DFT results

At the PBE+rVV10L level, the lanthanum lutetium aluminum oxide La2LuAlO6 [R3, rhombohedral] shows a mean atomic volume of 14 Å³/atom.

At the GGA-PBEsol level, the Au-In-Sn compound AuInSn2 [P-6m2, hexagonal] shows a mean atomic volume of 25 Å³/atom.

According to GGA-PBEsol, In2Al2AsSb3 [Pmm2] (+1.6% biaxial strain in the (100) plane) has a mean atomic volume of 31 Å³/atom.

According to GGA-PBEsol, Mn2Ni4ZnGe [C2/m] (-2.4% uniaxial strain along [001]) has a mean atomic volume of 11 Å³/atom.

According to MACE-MPA-0 (machine-learned potential), the zirconium niobium molybdenum nitride ZrNb2MoN4 [P2/m, monoclinic] (uniaxial strain ε = +1.6% along [010]) has a mean atomic volume of 11 Å³/atom.

According to CHGNet 0.3.0 (machine-learned potential), Ga4Al2N3P3 [P3m1] has a mean atomic volume of 16 Å³/atom.

According to LDA, the sodium yttrium fluoride NaYF4 [R-3m, rhombohedral] (under 5 GPa pressure) has a mean atomic volume of 12 Å³/atom.

At the rev-vdW-DF2 level, MoSn2S6 [C2/m] (-2.4% biaxial strain in the (001) plane) shows a mean atomic volume of 21 Å³/atom.

At the PET-MAD-S 1.6 (machine-learned potential) level, Ta4Nb4SiCN4 [C222, orthorhombic] shows a mean atomic volume of 13 Å³/atom.

At the GGA-PBE level, the Mn-Co-Pt compound Mn3Co3Pt2 [P-4m2, tetragonal] shows a mean atomic volume of 13 Å³/atom.

At the PET-OMat-S (machine-learned potential) level, the Co-Cu compound Co3Cu [I4/mmm, tetragonal] shows a mean atomic volume of 11 Å³/atom.

At the GFN1-xTB (tight binding) level, the cobalt nickel silicide CoNi4Si10 [I4/m, tetragonal] (under 2.5 GPa pressure) shows a mean atomic volume of 14 Å³/atom.

At the MACE-MPA-0 (machine-learned potential) level, In3GaSbAs3 [R3m, rhombohedral] shows a mean atomic volume of 30 Å³/atom.

According to MACE-MPA-0 (machine-learned potential), Na [P6_3/mmc, hexagonal] has a mean atomic volume of 36 Å³/atom. Experiment gives it a volume of 37.81 Å³/atom (5 K, diffraction).

According to r²SCAN, Y2Ge2O7 [C2/m, monoclinic] has a mean atomic volume of 14 Å³/atom. In experiments on Y2Ge2O7 (P43212), the volume is 13.01 Å³/atom (295 K, diffraction).

According to rev-vdW-DF2, the gold gallium aluminum hydride Au6GaAlH12 [R-3m, rhombohedral] (under 1 GPa pressure) has a mean atomic volume of 13 Å³/atom.